Computed values

compound  space group  method  remark  result  measured
CsSmCdSe3 (cesium samarium cadmium selenide)  Cmcm, orthorhombic  AM05  4f levels left out  calculated least direct gap 2.07 eV  band gap 2.47 eV (single crystal, (010) face)
delafossite CuAlO2  R-3m  HSEsol  -  calculated band gap 3.6 eV  -
kyawthuite (BiO4Sb)  C2/c, monoclinic  B3LYP  -  calculated band gap 4.2 eV  -
Ni2O4Si  Fd-3m, cubic  BLYP  -  elastic constant C33 294 GPa; elastic constant C44 86.1 GPa; elastic constant C66 86.1 GPa  C44 106 GPa (single crystal, 293 K, Brillouin spectroscopy)
1T-VSe2  P-3m1  r2SCAN meta-GGA  -  volume 22 Å³ per atom  -
ErBiW2O9 (erbium bismuth tungsten oxide)  Pnma, orthorhombic  HSE06+D3  -  lattice constant a 31.651 Å; lattice constant b 5.580 Å; lattice constant c 3.902 Å  a = 32.112, b = 5.64, c = 3.958 Å (293 K, diffraction, on the paper's own axes)
LiN3  C2/m  revPBE+D3  -  calculated least direct gap 4.09 eV  -
W5Si3-type Cr5Si3  -  LAK  in its own antiferromagnetic order  net moment 0.0 μB per atom  -
Dy-211 (BaCuDy2O5)  -  BLYP  -  lattice constant a 12.367 Å; lattice constant b 5.764 Å; lattice constant c 7.380 Å  a = 12.248, b = 5.66, c = 7.173 Å (diffraction, on the paper's own axes)
PrFe4P12  Im-3  revPBE  -  energy of formation -0.6 eV per atom  -
ISSc  Pmmn, orthorhombic  revPBE  it relaxed far from the starting structure  lattice constant a 3.966 Å; lattice constant b 5.138 Å; lattice constant c 11.964 Å  -
monoclinic Ga2Se3  -  r2SCAN+D3  -  lattice constant a 6.675 Å; lattice constant b 11.702 Å; lattice constant c 6.656 Å; cell angle β 108.74 degrees  a = 6.661, b = 11.652, c = 6.649 Å (X-ray powder diffraction, on the paper's own axes)
hexagonal close-packed Tm  -  LAK  -  volume 32 Å³ per atom  volume 30.27 Å³/atom (diffraction)
dolomite C2CaMgO6  R-3, rhombohedral  DFT (PBEsol)  -  volume 11 Å³ per atom  volume 10.65 Å³/atom (diffraction)
Cd4As2Br3  Pa-3  OFR2  -  energy of formation -0.6 eV per atom  -
GdScO3  Pnma  vdW-DF2  -  volume 13 Å³ per atom  volume 12.47 Å³/atom (diffraction)